Calculated properties

We ran DFT (PBEsol) on Y$_{3}$Sc$_{2}$GaN$_{6}$ [P4/mmm, tetragonal] (remark: doubtful: the gap is so narrow that the bands may be crossed or inverted) and found that its calculated VBM–CBM gap is 0.12 eV.

We ran DFT (PBEsol) on LaInC [P4/nmm] (remark: without LO-TO splitting) and found that its highest-frequency Γ mode without LO–TO splitting is 505 cm⁻¹.

When YCu$_{2}$Al$_{3}$ [P6/mmm, hexagonal] is calculated with HISS, the average DOS within approximately ±0.2 eV of the Fermi level is 0.204 states/eV per atom.

When Rh$_{4}$Sb$_{3}$AsSe$_{4}$ [R3, rhombohedral] is calculated with r2SCAN+SOC, the formation energy per atom is -0.62 eV/atom.

We ran B3PW91 on Ge$_{5}$Si [I$\bar{4}$m2, tetragonal] (remark: doubtful: the k-mesh, or the interpolation on it, may be too coarse) and found that its calculated VBM–CBM gap is 1.30 eV.

When Na$_{4}$ZnAs$_{2}$ [R$\bar{3}$m, rhombohedral] (-2.4% biaxial strain in the (0001) plane) is calculated with DFT (PBEsol), the atomic volume is 25.5 Å3/atom.

We ran r2SCAN meta-GGA on Rb$_{3}$K$_{3}$Hg$_{3}$Te$_{2}$Se [Imm2, orthorhombic] (at 2 GPa) and found that its lattice parameter a is 5.694 Å, its unit cell dimension b is 17.13 Å, its lattice constant c is 8.120 Å, its density ρ is 5.492 g cm⁻³, its mean nearest-neighbour (NN) spacing is 3.415 Å and its shortest Rb–neighbor distance in the first coordination shell is 3.350 Å.

We ran DFT (PBEsol) on Al$_{2}$TeSe$_{4}$ [I4/m, tetragonal] and found that its softest optical mode frequency at q = 0 (negative if unstable) is 92.54 cm⁻¹, its mean high-frequency relative permittivity is 9.559, its directionally averaged long-wavelength refractive index is 3.092 and its optical birefringence (extraordinary minus ordinary) is -0.688.

When Mg$_{2}$PN$_{3}$ [Cmc2$_{1}$, orthorhombic] is calculated with r2SCAN meta-GGA, the lattice parameter a is 9.723 Å, the unit cell dimension b is 5.653 Å, the lattice constant c is 4.707 Å, the density ρ is 3.122 g cm⁻³, the mean nearest-neighbour (NN) spacing is 1.780 Å and the shortest P–neighbor distance in the first coordination shell is 1.618 Å. In the lab, it shows a = 9.759, b = 5.635, c = 4.743 Å (diffraction, on the paper's own axes).

When FeSi-type ruthenium monosilicide [P2$_{1}$3, cubic] (+0.75% biaxial strain in the (001) plane) is calculated with r2SCAN meta-GGA, the strain-induced change in total energy is 1.310 meV/atom and the average in-plane stress (σ$_{xx}$ + σ$_{yy}$)/2 (tensile > 0) is 2.256 GPa.

We ran DFT (PBEsol) on BaSn$_{3}$Te$_{4}$ [Pm$\bar{3}$m, cubic] and found that its density ρ is 6.105 g cm⁻³, its mean nearest-neighbour (NN) spacing is 3.244 Å, its lattice parameter a is 6.488 Å, its Sn–neighbour distance averaged over the 6 closest atoms is 3.244 Å and its Ba–neighbour distance averaged over the 6 closest atoms is 3.244 Å.

When ZrTi2SnS8 [P2/m] (+1.5% biaxial strain in the (001) plane) is calculated with rVV10, the average DOS within approximately ±0.4 eV of the Fermi level is 0.182 states/eV per atom, the strain-induced change in total energy is 4.200 meV/atom and the average in-plane stress (σ$_{xx}$ + σ$_{yy}$)/2 (tensile > 0) is 2.004 GPa.

When Ag4SnBi [F-43m] is calculated with r2SCAN meta-GGA (remark: without LO-TO splitting), the highest-frequency Γ mode without LO–TO splitting is 206 cm⁻¹.

We ran r2SCAN+D3(BJ) on hexagonal GaTe [P63/mmc] and found that its softest optical mode frequency at q = 0 (negative if unstable) is 17.38 cm⁻¹, its κ$_{l}$,avg (300 K) is 11.22 W/m-K, its lattice contribution to the thermal conductivity normal to the c axis at room temperature is 16.28 W/m-K and its direction-averaged lattice contribution to the thermal conductivity at room temperature with every element isotopically pure is 11.79 W/m-K. In experiments on GaTe (C2/m), the thermal conductivity is 8 W/(m K) (single crystal, 300 K, laser flash).

When HfTaV$_{2}$C$_{4}$ [Cmmm, orthorhombic] is calculated with r2SCAN+SOC, the atomic volume is 10.5 Å3/atom.

We ran DFT (PBEsol) on ScCu2Al [Fm-3m] and found that its softest optical mode frequency at q = 0 (negative if unstable) is 119.7 cm⁻¹, its λ is 0.305 and its 300 K electron mean free path is 9.540 nm.